1. ordered In0.5Ga0.5Sb (Pmmn), at 4 GPa: PBEsol mean atomic volume 23.9 A^3/atom
2. ZnC2Se2 (Pc): PBEsol mean atomic volume 15.1 A^3/atom
3. B2NP (Cmm2), at 1.5 GPa: PBE+D3(BJ) mean atomic volume 12.0 A^3/atom
4. Sn6CO (P312): PBEsol mean atomic volume 21.3 A^3/atom
5. Cd6S3Se2Te (P2/m): PBEsol mean atomic volume 22.3 A^3/atom
6. CdHgZn2S4 (P3m1): PBE mean atomic volume 23.2 A^3/atom
7. WMoN (R3m), at 1.5 GPa: AM05 mean atomic volume 11.8 A^3/atom
8. VSe (Cmcm): PBE+D3(BJ)-ATM mean atomic volume 17.0 A^3/atom [measured: VSe (P63/mmc): volume = 16.59 Å³/atom (diffraction)]
9. Ag2AuNbO4 (P-6m2): PBEsol mean atomic volume 14.2 A^3/atom
10. Rh5B4 (P6_3/mmc): PET-OMAD-S (machine-learned potential) mean atomic volume 10.6 A^3/atom [measured: volume = 10.72 Å³/atom (diffraction)]
11. In6PAs4Sb (R3), -1% uniaxial strain along [1-100]: PBE mean atomic volume 29.9 A^3/atom
12. GaGe2InTe5 (P3m1): rev-vdW-DF2 mean atomic volume 28.2 A^3/atom